First-principles data

In experiments on CdSe (P63mc) at ambient pressure, the volume is 28.05 Å³/atom (diffraction). According to bond-order (force field), wurtzite CdSe [P63mc] (at 6 GPa) has a mean atomic volume of 25.4 Å³ per atom.
According to vdW-DF2, zinc-blende AlP [F$\bar{4}$3m] (+1% biaxial strain in the (111) plane) has a mean atomic volume of 22.3 Å³ per atom.
According to PBE, rhombohedral Li2 O6 Ta1 V1 [R3] has a mean atomic volume of 10.3 Å³ per atom.
At the MACE-MPA-0 (machine-learned potential) level, rhombohedral Hf1 S8 Zr3 [R$\bar{3}$m] shows a mean atomic volume of 18.5 Å³ per atom.
According to PET-MAD-S 1.6 (machine-learned potential), orthorhombic Ga1 In1 Sb2 [Ima2] has a mean atomic volume of 32.0 Å³ per atom.
In the lab, TaGa3 (I4/mmm) shows a volume of 16.05 Å³/atom (diffraction). At the PBEsol level, D022 TaGa$_{3}$ shows a mean atomic volume of 15.6 Å³ per atom.
According to PBE, trigonal C8 Pb1 Si7 [P3m1] (-2% uniaxial strain along [0001]) has a mean atomic volume of 11.2 Å³ per atom.
As measured, Fe1 Ni3 (Pm-3m) has a volume of 11.14 Å³/atom (diffraction). According to PBEsol, tetragonal Fe1 Ni3 [P4/mmm] has a mean atomic volume of 10.6 Å³ per atom.
At the GFN1-xTB (tight binding) level, monoclinic As4 Ga5 Sb1 [Cm] (+3% uniaxial strain along [010]) shows a mean atomic volume of 25.3 Å³ per atom.
According to r2SCAN, LiCu3 [I4/mmm] has a mean atomic volume of 11.6 Å³ per atom.
At the PET-MAD-S 1.6 (machine-learned potential) level, rhombohedral Al3 In1 O8 Zn2 [R$\bar{3}$m] (at 4 GPa) shows a mean atomic volume of 10.0 Å³ per atom.
At the PBE level, orthorhombic K1 Li1 O6 Ta2 [Amm2] shows a mean atomic volume of 12.9 Å³ per atom.
At the GFN1-xTB (tight binding) level, monoclinic Al2 As1 Ga2 P3 [Pm] (+2.4% biaxial strain in the (100) plane) shows a mean atomic volume of 22.8 Å³ per atom.
Measurements on unstrained LuOs3B2 (P6/mmm) find a volume of 13.16 Å³/atom (diffraction). According to PBEsol, LuOs3B2 [P6/mmm] (-0.8% biaxial strain in the (10-10) plane) has a mean atomic volume of 12.8 Å³ per atom.
At the MACE-MPA-0 (machine-learned potential) level, orthorhombic Ba1 O3 Si1 [Amm2] (+1% biaxial strain in the (001) plane) shows a mean atomic volume of 14.2 Å³ per atom.
At the PET-OMat-S (machine-learned potential) level, hexagonal Al1 C1 Ti1 W1 [P$\bar{6}$m2] (at 8 GPa) shows a mean atomic volume of 12.9 Å³ per atom.
In the lab, CuO (C2/c) shows a volume of 10.11 Å³/atom (diffraction). According to PBEsol, NaCl-type CuO has a mean atomic volume of 9.1 Å³ per atom.
When Ir (Fm-3m) is measured, the volume is 14.15 Å³/atom (diffraction). According to r2SCAN, fcc Ir [Fm-3m] has a mean atomic volume of 14.3 Å³ per atom.
According to PBEsol, monoclinic O6 Sn1 Sr2 Ti1 [C2/m] has a mean atomic volume of 12.7 Å³ per atom.
At the rev-vdW-DF2 level, trigonal S1 Se3 Ta1 W1 [P3m1] shows a mean atomic volume of 20.6 Å³ per atom.
At the PBEsol level, trigonal Hg1 S2 Zn1 [P3m1] shows a mean atomic volume of 22.2 Å³ per atom.
At the PBE level, monoclinic Hf1 Nb3 Si4 [Pm] (+1.2% uniaxial strain along [100]) shows a mean atomic volume of 16.0 Å³ per atom.
According to revPBE+D3, orthorhombic Mg1 O2 Zn1 [Pmn2$_{1}$] (-2% uniaxial strain along [010]) has a mean atomic volume of 12.3 Å³ per atom.
At the MACE-MPA-0 (machine-learned potential) level, orthorhombic Hf3 O8 Zr1 [Cmmm] (at 15 GPa) shows a mean atomic volume of 10.4 Å³ per atom.
At the EAM (force field) level, Ni15Al4 [P4/mmm] shows a mean atomic volume of 11.4 Å³ per atom.
At the PBE level, LaPbAlNbO6 [F-43m] (at 5 GPa) shows a mean atomic volume of 12.0 Å³ per atom.
At the MACE-MPA-0 (machine-learned potential) level, MgMn5S3Se3 [P3m1] (+1.5% biaxial strain in the (10-10) plane) shows a mean atomic volume of 25.1 Å³ per atom.
At the PBE level, AgIn [P-6m2] (+0.75% uniaxial strain along [11-20]) shows a mean atomic volume of 21.5 Å³ per atom.
Measurements on Cr1 K1 P2 S7 (C2) find a volume of 23.16 Å³/atom (diffraction). At the PBE level, monoclinic Cr1 K1 P2 S7 [C2] shows a mean atomic volume of 25.2 Å³ per atom.
At the LDA level, W3MoS8 [P-6m2] (-4.5% biaxial strain in the (0001) plane) shows a mean atomic volume of 15.7 Å³ per atom.
At the PBEsol level, trigonal C1 Cd2 O1 Sr1 [P3m1] shows a mean atomic volume of 17.4 Å³ per atom.
At the r2SCAN+D3(BJ) level, hexagonal C2 Si1 Sn1 [P6$_{3}$mc] shows a mean atomic volume of 13.0 Å³ per atom.